First-principles data

Zr2Hf2CN3 (C2/m), 2 + 2 superlattice; optB86b-vdW; volume 12.0 Å³ per atom
HgCdSTe (R3m); DFT-PBE; volume 31.3 Å³ per atom
AlInN2 (Cm); PET-OMat-S (machine-learned potential); volume 13.1 Å³ per atom
platinum (P6_3/mmc); EAM (force field); volume 15.1 Å³ per atom; vs lab value: Pt (Fm-3m): volume = 15.09 Å³/atom (diffraction)
SiGeO4 (F-43m), 1 + 1 superlattice; MACE-MPA-0 (machine-learned potential); volume 19.2 Å³ per atom
PdNiPt2Si2 (P-4m2), 1 + 1 superlattice; rSCAN; volume 14.7 Å³ per atom
Nb2Ti2ZrHfN6 (P3m1), 2 + 2 superlattice; AM05; volume 10.5 Å³ per atom
Ba2ZrTiO6 (P4/mmm), 1 + 1 superlattice; rigid-ion Morse (force field); volume 13.9 Å³ per atom
BiNaTe2 (I4_1/amd); PET-OMat-S (machine-learned potential); volume 33.4 Å³ per atom
wurtzite magnesium selenide; BLYP+D3; volume 26.1 Å³ per atom
GaInSb2 (P-4m2), 2 + 2 superlattice; DFT-PBE; volume 33.2 Å³ per atom
MoReW6 (Pmmm), 2 + 2 superlattice; DFT-PBE; volume 16.2 Å³ per atom
La4BiSbO4 (P4/nmm), 2 + 2 superlattice; DFT (r2SCAN); volume 23.3 Å³ per atom
vacancy-ordered double perovskite cesium hexachlorotungstate(IV); DFT (r2SCAN); volume 30.4 Å³ per atom; vs lab value: volume = 29.87 Å³/atom (293 K, diffraction)
Sn4CuAgCo2 (P2/m); DFT-PBE; volume 19.7 Å³ per atom
TiZrSe2S2 (P-3m1), 2 + 2 superlattice; DFT (LDA); volume 20.5 Å³ per atom